DFT results

With BLYP, we obtain for triclinic ZnMoO4 an atomic volume of 15.8 A^3/atom. Experimentally, ZnMoO4 (P-1) has a volume of 14.27 Å³/atom (diffraction).

Calculations on B2 RuAl in Pm-3m, No. 221 with optB86b-vdW yield an atomic volume of 13.4 A^3/atom. When it is measured, the volume is 13.39 Å³/atom (diffraction).

With rev-vdW-DF2, we obtain for cubic Ag2MoO4 in Fd-3m, No. 227 an atomic volume of 14.5 A^3/atom. Experiment gives it a volume of 14.45 Å³/atom (298 K, diffraction).

Calculations on antifluorite Na2S in Fm-3m with r²SCAN yield an atomic volume of 23.2 A^3/atom. Experiment gives Na2S (Fm-3m) a volume of 23.39 Å³/atom (diffraction).

With MACE-MPA-0 (a learned potential that was trained on PBE), at its own relaxed structure and not DFT's, we obtain for tetragonal Cr5B3 in I4/mcm, No. 140 an atomic volume of 9.2 A^3/atom. Experimentally, it has a volume of 9.91 Å³/atom (diffraction).

Calculations on Heusler Ru2MnGa with PBE0 yield an atomic volume of 13.4 A^3/atom.

Calculations on hexagonal Cs3As in P63cm, No. 185 with vdW-DF3-opt2 yield an atomic volume of 45.6 A^3/atom. Experimentally, Cs3As (P63cm) has a volume of 46.77 Å³/atom (293 K, diffraction).

With r²SCAN, we obtain for defect chalcopyrite CdIn2Te4 in I-4 an atomic volume of 36.3 A^3/atom. In experiments on CdIn2Te4 (I-4), the volume is 34.10 Å³/atom (diffraction).

Calculations on 1T-PtS2 in P-3m1, No. 164 with vdW-DF3-opt2 yield an atomic volume of 18.0 A^3/atom. In experiments on PtS2 (P-3m1), the volume is 18.26 Å³/atom (diffraction).

With HSE06+D3, we obtain for monoclinic ZrO2 an atomic volume of 11.4 A^3/atom. As measured, it has a volume of 11.72 Å³/atom (diffraction).

Calculations on tetragonal TlInTe2 in I4/mcm with rev-vdW-DF2 yield an atomic volume of 32.9 A^3/atom. In the lab, it shows a volume of 32.28 Å³/atom (diffraction).

Calculations on orthorhombic Sr(OH)2 in Pnma, No. 62 with B3LYP yield an atomic volume of 12.4 A^3/atom.

With PET-MAD (a learned potential that was trained on r2SCAN), at its own relaxed structure and not DFT's, we obtain for tetragonal LaB4 in P4/mbm, No. 127 an atomic volume of 11.2 A^3/atom. When LaB4 (P4/mbm) is measured, the volume is 11.21 Å³/atom (diffraction).

With GGA-PBEsol, we obtain for monoclinic V6O13 in C2/m, No. 12 an atomic volume of 11.2 A^3/atom. When it is measured, the volume is 11.49 Å³/atom (diffraction).

With PBE+U, we obtain for triclinic WOF4 in P-1, No. 2 (remark: it relaxed far from the starting structure) an atomic volume of 20.1 A^3/atom. In the lab, WOF4 (C2/m) shows a volume of 14.86 Å³/atom (diffraction).

With vdW-DF3-opt2, we obtain for orthorhombic CsErZnSe3 in Cmcm, No. 63 an atomic volume of 29.0 A^3/atom. As measured, it has a volume of 29.45 Å³/atom (153 K, diffraction).